compound, space group, system, method, cell volume per atom [Å³/atom], expt.
Ni9Mn2Hf, "I4/mmm, #139", "I4/mmm ordering, 56% unlike pairs", PET-OMat-S (machine-learned potential), 11.8, -
Cr2P2O7, C2/m, -, PBEsol, 11.7, "Cr2P2O7 (C2/c): volume = 11.83 Å³/atom (140 K, diffraction)"